* monoclinic Ta₂Ti₂CN₃ (Pm): HSE06 calculated bandgap 0.00 eV
* tetragonal TiMo₅Sb₂ (P4̄m2): HSE06 calculated bandgap 0.00 eV
* double perovskite strontium aluminum niobate, +1% biaxial (110) strain at constant perpendicular cell length: GLLB-SC calculated bandgap 5.37 eV
* rhombohedral Ga₂B₅N₆P (R3m): HSE06 (remark: doubtful) calculated bandgap 0.46 eV
* ZrNH (F-43m): HSE06 calculated bandgap 2.72 eV
* tetragonal K₂TlInCl₈ (I4̄), at p = 1 GPa: r²SCAN+D3(BJ)-ATM calculated bandgap 3.06 eV
* cubic CsGaH₄ (F4̄3m): GAM calculated bandgap 4.44 eV
* tetragonal CaNbNO₂ (P4mm): rSCAN calculated bandgap 2.37 eV; vs expt.: CaNbNO2 (alloy, Pnma): band gap 2.0 eV